1. SiO2 (P6222): PW91 calculated lowest direct bandgap 5.935 eV [experiment: SiO2 (P42/mnm): optical gap = 8.75 eV (single crystal, 290 K, optical absorption threshold)]